With SevenNet-0 (machine-learned potential), we obtain for FeCr2S4 [No. 12] (ε_biax = -2.4% in the (001) plane) a strain-induced change in total energy of 5.224 meV per atom and an average in-plane normal stress (+ tensile, − compressive) of -2.768 GPa. With DD-RSH-CAM, we obtain for Rb2GeSeTe [No. 11] (using the K2GeSeTe cell parameters) a calculated VBM–CBM gap of 1.8 eV. Calculations on Zr2CN [No. 194] with PBEsol yield a 300 K lattice-scattering resistivity in the basal plane of 43.01 micro-ohm cm, a phonon contribution to the c-axis resistivity at room temperature of 43.81 micro-ohm cm, an electron-phonon interaction constant lambda of 0.764 and an electron mean free path λ (300 K) of 3.115 nm. With r2SCAN, we obtain for antifluorite K2Te a lowest Γ-point phonon frequency excluding acoustic modes (imaginary reported as negative) of 107.1 cm^-1. With PET-OMat-S (machine-learned potential), we obtain for TiVSi2 [No. 26] a B0 of 157 GPa. With r2SCAN, we obtain for MnCuZn6 [No. 123] a mean atomic volume of 14 A^3/atom. With HSE06, we obtain for V4NiPd [No. 65] (ε_biax = -1.5% in the (001) plane) a calculated VBM–CBM gap of 0.0 eV. With HSE03, we obtain for In3Al2As4Sb [No. 160] (using the Ga3Al2As4Sb cell parameters) a calculated VBM–CBM gap of 0.3 eV. With HISS, we obtain for HgZn4S2Se3 [No. 160] a calculated VBM–CBM gap of 2.3 eV. With r2SCAN+rVV10, we obtain for BaCuZnIn [R3m] (remark: doubtful: it includes the strain energy of another functional's geometry) a heat of formation of -0.2 eV per atom. With r2SCAN+D3(BJ), we obtain for Bi2Se2Te [No. 71] a theoretical density of 6.977 g/cm³, an avg. NN distance rNN of 2.960 Å, a unit-cell parameter a of 4.265 Å, a cell parameter along the b axis of 5.834 Å, a c of 13.46 Å and a shortest Bi nearest-neighbor distance of 2.926 Å. In experiments on Bi2Se2Te (tetradymite structure, R-3m), the density is 7.94 g/cm³ (from X-ray cell). Calculations on ScV3Ru4 [P4/mmm] with MACE-MPA-0 (machine-learned potential) yield an elastic stiffness coefficient c44 of 88.75 GPa, a ν_VRH of 0.323, a longitudinal wave velocity of the polycrystalline aggregate of 6.277 km/s, a polycrystalline shear wave velocity of 3.207 km/s and a Debye temperature from elastic constants of 441.5 K. Calculations on Ga6N3PAs2 [No. 157] with vdW-DF-C09 (remark: doubtful: it includes the strain energy of another functional's geometry) yield a heat of formation of -0.2 eV per atom. With HSE06, we obtain for Sn2SiGe4C [Cm] a calculated VBM–CBM gap of 0.0 eV. With AM05, we obtain for Li2CdSnSeSTe2 [No. 8] (remark: doubtful) a harmonic average of the effective mass of holes over crystal directions of 0.725 m_e. Calculations on BaSrAl4O8 [No. 1] with HSE06 (remark: doubtful) yield a harmonic average of the effective mass of holes over crystal directions of 6.556 m_e. With PET-OMAD-S (machine-learned potential), we obtain for BaSnZnSb2 [No. 36] (P = 1 GPa) (remark: without LO-TO splitting) a maximum zone-center phonon frequency (no LO-TO splitting) of 153 cm^-1. Calculations on Au3Ag2In [No. 187] with HSE06 yield a lowest Γ-point phonon frequency excluding acoustic modes (imaginary reported as negative) of 32.94 cm^-1. With PBEsol, we obtain for Ba2Sr2O3 [No. 35] a polycrystalline shear wave velocity of 1.676 km/s and a Debye temperature from elastic constants of 184.9 K. Calculations on In2GaAsSb2 [No. 115] (P = 2 GPa) with PET-MAD-S 1.6 (machine-learned potential) (remark: without LO-TO splitting) yield a maximum zone-center phonon frequency (no LO-TO splitting) of 230 cm^-1. With r2SCAN, we obtain for SiO2 [No. 4] (P = 8 GPa) a mean atomic volume of 12 A^3/atom. Experimentally, SiO2 (P3121) at ambient pressure has a volume of 12.58 Å³/atom (diffraction). With r2SCAN, we obtain for gamma-CuBr [F-43m] (at 0.5 GPa) a mean atomic volume of 22 A^3/atom. In the lab, CuBr (F-43m) at ambient pressure shows a volume of 23.09 Å³/atom (diffraction). With HSE06, we obtain for rock salt RbI a calculated lowest direct band-gap energy E_dir of 4.925 eV. When it is measured, the band gap is 6.37 eV. Calculations on Sc4CSeS2 [No. 10] with LAK (remark: doubtful: it includes the strain energy of another functional's geometry) yield a heat of formation of -1.6 eV per atom.